DFT results

2H-CuInO2 (space group P6_3/mmc, No. 194), (0001) in-plane biaxial strain of +3.6%
functional: DFT (PBE)
volume: 14.9 Å3/atom
measured: unstrained CuInO2 (R-3m): volume = 13.60 Å³/atom (diffraction)